Cs2PdF6 (Fm-3m): theory against experiment

### Lattice constant a
| source | value | notes |
|---|---|---|
| GGA-PBEsol | 8.941 Å | calculated |
| HSE | 9.131 Å | calculated |
| r²SCAN | 8.985 Å | calculated |
| experiment | 9.01 Å | cubic |
| experiment | 9 Å | cubic, X-ray powder diffraction |

### Volume
| source | value | notes |
|---|---|---|
| r2SCAN+rVV10 | 19.38 Å³/atom | calculated |
| PET-MAD-S 1.6+D3(BJ) (machine-learned potential) | 19.78 Å³/atom | calculated |
| GGA-PBE | 21.97 Å³/atom | calculated |
| r²SCAN | 20.3 Å³/atom | calculated |
| SCAN+rVV10 | 19.24 Å³/atom | calculated |
| PET-MAD-S 1.6 (machine-learned potential) | 20.26 Å³/atom | calculated |
| AM05 | 19.7 Å³/atom | calculated |
| HSE | 21.15 Å³/atom | calculated |
| GGA-PBEsol | 19.85 Å³/atom | calculated |
| PET-OMAD-S (machine-learned potential) | 20.1 Å³/atom | calculated |
| MACE-MPA-0 (machine-learned potential) | 22.86 Å³/atom | calculated |
| SevenNet-0+D3(BJ) (machine-learned potential) | 20.18 Å³/atom | calculated |
| vdW-DF | 20.5 Å³/atom | calculated |
| DFT-LDA | 17.69 Å³/atom | calculated |
| experiment | 20.25 Å³/atom | diffraction |